crystal & symmetry & case & method & remark & result & observed \\
\hline
Hf$_2$TiVO$_8$ & No. 8 & - & LDA+U & - & magnetic moment 0.08 μB/atom & - \\
CsMgI$_3$ & No. 194 & constrained to the CsMnI$_3$ lattice & PBEsol & - & hole mass (harmonic mean over directions) 0.720 m_e & - \\
L12 MnZn3 & Pm-3m & on the lattice of VZn3 & r2SCAN & - & magnetic moment 0.80 μB/atom & - \\
ordered Sn$_{0.5}$Si$_{0.5}$C & No. 115 & - & GW (G0W0@PBE) & - & computed smallest direct gap 2.595 eV & - \\
NbReSe2Te2 & P-6m2 & at 3 GPa & PW91 & - & density of states within about 0.2 eV of the Fermi level 0.937 states/eV per atom & - \\
Ga2InBAs4 & Pm & +1.2% biaxial strain in the (001) plane & SevenNet-l3i5 (machine-learned potential) & - & volume 22.7 Å³/atom & - \\
MgZn$_2$S$_3$ & No. 31 & constrained to the MgCd$_2$S$_3$ lattice & LDA & - & computed smallest direct gap 1.807 eV & - \\
ordered Ta$_{0.25}$Nb$_{0.75}$P & No. 6 & +1% [001] uniaxial strain, lateral dimensions fixed & PET-OMAD-S (machine-learned potential) & - & energy relative to the unstrained cell 1.117 meV/atom; uniaxial stress, positive in tension 2.245 GPa & - \\
Cs2Au2I3Cl3 & Fmm2 & -1.2% uniaxial strain along [001] & PBE0@PBE & - & computed smallest direct gap 2.143 eV & - \\
Zn$_3$In$_2$S$_6$ & No. 156 & +3.6% biaxial strain parallel to (0001) & r²SCAN+D4 & - & volume 22.1 Å³/atom & unstrained Zn3In2S6 (P3m1): volume 22.29 Å³/atom (diffraction) \\
InCuGa2O4 & P-6m2 & - & SevenNet-l3i5+D3(BJ) (machine-learned potential) & - & elastic constant C44 20.30 GPa; Poisson's ratio (Hill average) 0.315; longitudinal speed of sound in a polycrystal 5.363 km/s; transverse speed of sound in a polycrystal 2.788 km/s; elastic Debye temperature 405.7 K & - \\
Ca$_2$ZrGeO$_6$ & No. 38 & - & LDA & doubtful: it includes the strain energy of another functional's geometry & formation energy -3.08 eV/atom & - \\
Cd4S2SeTe & Pm & at 2 GPa & PBE+D3(BJ) & - & volume 27.3 Å³/atom & - \\
LaRu$_3$Si$_2$ & No. 191 & - & LDA & - & density of states within about 0.2 eV of the Fermi level 0.972 states/eV per atom & - \\
In3GaP4 & Cm & -0.75% biaxial strain in the (001) plane & r2SCAN & - & hole mass (harmonic mean over directions) 0.211 m_e & - \\
ordered Si$_{0.5}$Ge$_{0.5}$ & No. 8 & +3.6% biaxial (001) strain at constant perpendicular cell length & PBEsol & - & mean in-plane stress, positive in tension 6.072 GPa & - \\
HgZnSTe & No. 156 & at 6 gigapascals & SevenNet-0 (machine-learned potential) & without LO-TO splitting & highest zone-center phonon 284 cm-1 & - \\
SnSeS & No. 1 & -0.5% biaxial strain parallel to (001) & r²SCAN+D3(BJ) & - & hole mass (harmonic mean over directions) 0.656 m_e & - \\
NiFe & No. 187 & ε_[1$\bar{1}$00] = -0.8%, uniaxial & PBEsol & - & volume 10.7 Å³/atom & unstrained NiFe (P4/mmm): volume 11.49 Å³/atom (diffraction) \\
PdAu & No. 166 & - & PBEsol & - & lowest optical phonon at the zone centre (negative if imaginary) 85.13 cm⁻¹ & - \\
Fe$_2$O$_3$ & No. 167 & ε_[1$\bar{1}$00] = +1%, uniaxial & PBE & - & mean transverse strain -0.471 % & - \\
La$_2$ScLuO$_6$ & No. 6 & ε_[001] = +0.5%, uniaxial & PBE & - & longest distance from Sc to its first shell of neighbours 2.047 Å; mean transverse strain -0.159 % & - \\
ScBi2FeO6 & R3 & - & PBE+U & doubtful & hole mass (harmonic mean over directions) 1.755 m_e & - \\
MnRhNiSi & No. 216 & - & PET-OMat-S (machine-learned potential) & - & lowest optical phonon at the zone centre (negative if imaginary) 134.7 cm⁻¹ & - \\
Ti$_5$SiN$_8$ & No. 166 & constrained to the Ge$_5$SiN$_8$ lattice & r²SCAN+rVV10 & - & computed band gap 0.53 eV & - \\
BaTi$_2$HfO$_6$ & No. 123 & - & PET-OMat-S (machine-learned potential) & - & bulk modulus 166 GPa & - \\
TiWO$_5$ & No. 6 & at 5 gigapascals & PBEsol & - & volume 11.5 Å³/atom & - \\
RbLuAsI & No. 160 & - & MACE-MPA-0 (machine-learned potential) & - & shear modulus (Hill average) 6.51 GPa; Young's modulus (Hill average) 17.20 GPa; elastic constant C11 46.77 GPa; elastic constant C12 21.09 GPa; elastic constant C13 9.19 GPa; elastic constant C33 11.85 GPa & - \\
LaBiAl2O6 & I-42m & - & PBE & - & formation energy -2.64 eV/atom & - \\
Na$_2$BiNbO$_6$ & No. 146 & - & PBEsol & - & bulk modulus 126 GPa & - \\
VO$_2$ & No. 26 & +4.5% biaxial (001) strain at constant perpendicular cell length & PBE & not the ground state & mean distance to the nearest neighbour 1.843 Å; shortest distance from V to its first shell of neighbours 1.778 Å; longest distance from V to its first shell of neighbours 2.125 Å & - \\
VPtNi & No. 47 & +1.5% biaxial strain parallel to (001) & WC & - & density of states within about 0.2 eV of the Fermi level 0.844 states/eV per atom & - \\